Simulation summary

GGA-PBEsol run on monoclinic In₄As₃Sb in Cm finished: ΔE_f = -0.15 eV atom⁻¹
LDA run on trigonal CoHgAsBr in P3m1 finished: calculated electronic band gap = 0.00 eV
GGA-PBE run on B2NP in P3m1 (remark: doubtful: the gap is so narrow that the bands may be inverted) finished: harmonic mean of the directional hole effective masses = 0.318 mₑ
GGA-PBE run on hexagonal GeO₂ in P6₃22 finished: mean atomic volume = 18.2 Å³ per atom [experiment: GeO2 (P42/mnm): volume 9.21 Å³/atom (diffraction)]
GGA-PBE run on monoclinic Sc₄InAl₃N₈ in C2/m, +1% uniaxial deformation along [100], cell otherwise fixed finished: mean nearest-neighbour distance = 2.134 Å, smallest first-neighbour distance of aluminum = 2.059 Å, maximum distance from Al to its first-shell neighbors = 2.362 Å
PBEsol+U run on MnF₂, nanosheet finished: highest spin moment of any atom = 4.523 μB
GGA-PBEsol run on monoclinic CoNiGeSi in P2₁/m, biaxial ε_∥ = +1%, (010) plane finished: mean atomic volume = 12.3 Å³ per atom
GGA-PBE run on orthorhombic RuB₄ in Pnnm, fixed FeB₄ cell finished: DOS within ~0.2 eV of E_F = 0.236 states/eV per atom
PET-OMAD-S (machine-learned potential) run on monoclinic TaTi₃Si₃Ge in Pm finished: bulk modulus K = 152 GPa
GGA-PBEsol run on tetragonal GeSc₂Se₂Te₂ in I4̄m2 finished: mean atomic volume = 25.6 Å³ per atom
AM05 run on tetragonal MoSi₂ finished: calculated electronic band gap = 0.00 eV
GGA-PBE run on orthorhombic Sc₃CoGeSi in Pnma finished: mean atomic volume = 18.2 Å³ per atom
r²SCAN+rVV10 run on monoclinic Sn₃CdO₄ in Cm finished: calculated direct band gap = 1.153 eV
MACE-MPA-0 (machine-learned potential) run on orthorhombic Fe₂Ni in Cmme finished: ΔE_f = 0.01 eV atom⁻¹
GGA-PBEsol run on orthorhombic Zr₂VRu₃Si₃ in Amm2, [001] axis strained uniaxially by +3% finished: maximum distance from Si to its first-shell neighbors = 2.781 Å, mean strain normal to the load axis = -1.071 %
HSE06@PBE run on monoclinic GeSi₅N₈ in Pm finished: calculated electronic band gap = 5.60 eV
PBEsol+D3 run on trigonal Sn₂GeSe₆ in P3̄1m finished: harmonic mean of the directional hole effective masses = 0.382 mₑ
GGA-PBEsol run on tetragonal TaAg in P4/nmm, [110]–[001] shear strain: +4.5% finished: calculated electronic band gap = 0.00 eV
GGA-PBEsol run on orthorhombic Cd₄HgS₅ in Imm2, biaxial ε_∥ = +1%, (001) plane finished: harmonic mean of the directional hole effective masses = 0.204 mₑ, E(ε) − E(0) = 0.716 meV per atom, direction-averaged in-plane stress σ_ip (positive for tension) = 0.459 GPa
RPBE run on MnBiGaTe₄, nanosheet (remark: doubtful) finished: workfunction = 4.78 eV
GGA-PBE run on hexagonal SnGe in P6₃mc finished: theoretical density = 5.331 g cm⁻³, mean nearest-neighbour distance = 2.681 Å, lattice constant a = 4.374 Å, lattice parameter c = 7.196 Å, mean distance between the tin site and the 4 closest atoms = 2.685 Å
GGA-PBEsol run on monoclinic Ga₅Al₃P₄As₄ in Cm finished: lowest optical phonon frequency at Γ (imaginary shown as negative) = 63.18 cm⁻¹
GGA-PBEsol run on tetragonal CaPd₂As₂ in I4/mmm, ε_biax = +3% in the (001) plane, all other strains zero finished: DOS within ~0.2 eV of E_F = 0.387 states/eV per atom, E(ε) − E(0) = 19.12 meV per atom, direction-averaged in-plane stress σ_ip (positive for tension) = 5.132 GPa
HSE run on orthorhombic NaTiSSe in Pmm2, biaxial ε_∥ = +1%, (001) plane finished: net spin moment = 0.25 μ_B/atom